According to DFT (PBEsol), LiH (Fm-3m) (+1% biaxial strain in the (001) plane) has a lowest optical phonon at the zone centre (negative if imaginary) of 581.4 cm⁻¹, a mean electronic relative permittivity of 4.660, a long-wavelength refractive index (mean over directions) of 2.159 and a birefringence (extraordinary less ordinary index) of -0.025. When unstrained LiH (Fm-3m) is measured, the electronic permittivity is 3.61 and the refractive index is 1.9 (prism indices at 436-589 nm extrapolated to infinite wavelength).
At the DFT (PBEsol) level, γ-stannous fluoride (P4_12_12) (+2% equibiaxial strain in (001), other strain components zero) shows a mean distance to the nearest neighbour of 2.122 Å, a shortest distance from Sn to its first shell of neighbours of 2.122 Å and a longest distance from Sn to its first shell of neighbours of 2.337 Å.
At the LAK level, naquite (iron monosilicide) shows a shear modulus (Hill average) of 168.8 GPa, a Young's modulus (Hill average) of 411.2 GPa, an elastic constant C11 of 450.3 GPa, an elastic constant C12 of 138.8 GPa and an elastic constant C44 of 178.2 GPa. Experiment gives it a shear modulus of 116.5 GPa (ultrasonic interferometry with synchrotron X-rays), a Young's modulus of 310 GPa, a C11 of 316.7 GPa (single crystal, 300 K), a C12 of 112.9 GPa (single crystal, 292.8 K, ultrasonic pulse-echo) and a C44 of 125.2 GPa (single crystal, 300 K).
According to DFT (PBEsol), FeCr2Te4 (Fd-3m) has an energy of formation of -0.01 eV/atom.
At the EAM (force field) level, Mg3Ag13 (P4mm) shows a bulk modulus of 88 GPa.
At the PET-OMat-S (machine-learned potential) level, Hf3RuN4 (R-3m) shows a bulk modulus of 266 GPa.
At the HSE06@PBE level, Al3PAs2 (P3m1) (+1% biaxial strain in the (0001) plane) shows a calculated smallest direct gap of 2.832 eV.
At the EAM (force field) level, FePt3Co2 (Pmmm) shows a shear modulus (Hill average) of 63.43 GPa and a Young's modulus (Hill average) of 174.2 GPa.